Computed values

| compound | symmetry | system | theory | remark | result | experiment |
|---|---|---|---|---|---|---|
| Ba1 Cd2 P2 | I4/mmm | - | r2SCAN meta-GGA | without LO-TO splitting | highest phonon wavenumber at q = 0 (without LO–TO splitting) 266 cm⁻¹ | Ba1 Cd2 P2 (P-3m1): highest zone-centre phonon = 262 cm⁻¹ (powder, Raman) |
| B4 Rh2 Ta1 | Immm | [001] axis strained uniaxially by +0.75% | r2SCAN meta-GGA | - | lowest zone-center optical phonon frequency (negative if imaginary) 111.5 cm⁻¹ | - |
| Mg2 Rh1 | P-3m1 | - | r2SCAN+rVV10 | - | formation enthalpy -0.3 eV/atom | - |
| chalcopyrite copper aluminum diselenide | - | [110] axis strained uniaxially by +0.75% | DFT-LDA | - | volume per atom 21 A^3/atom | unstrained CuAlSe2 (I-42d): volume = 21.54 Å³/atom (diffraction) |
| As1 Zr2 | I4/mmm | P = 16 GPa | DFT (PBEsol) | - | lowest zone-center optical phonon frequency (negative if imaginary) 108.8 cm⁻¹ | - |
| Cd4 S2 Se3 Zn1 | R3m | biaxial ε_∥ = +2%, (0001) plane | AK13 | - | calculated energy band gap 2.0 eV | - |
| Cd1 Cl6 K1 Rb1 Sn1 | R3 | - | optB88-vdW | - | calculated energy band gap 2.2 eV | - |
| Ag2 Cd1 Se3 Si1 Te1 | Cm | biaxial ε_∥ = -3%, (100) plane | r2SCAN meta-GGA | - | energy difference ΔE with respect to the unstrained lattice 9.480 meV/atom; mean in-plane stress σ_∥ (positive = tensile) -1.823 GPa | - |
| N2 Ru1 Ta1 | Pmm2 | - | MACE-MPA-0 (machine-learned potential) | doubtful: it relaxed to a cell whose proportions differ from the given one's by over 8% | lowest zone-center optical phonon frequency (negative if imaginary) 26.69 cm⁻¹ | - |
| Ir1 Ru1 Si2 Zr1 | I-4m2 | - | DFT-LDA | - | density of states N(E) averaged over approximately E_F ± 0.2 eV 0.426 states/eV per atom | - |
| S4 Ti1 V1 | P2/m | - | PBEsol+SOC | - | magnetization M 0.1 μ_B/atom | - |
| As1 Cu1 La2 S5 | Ima2 | in the La2CuSbS5 lattice | DFT (PBEsol) | without LO-TO splitting | highest phonon wavenumber at q = 0 (without LO–TO splitting) 362 cm⁻¹ | - |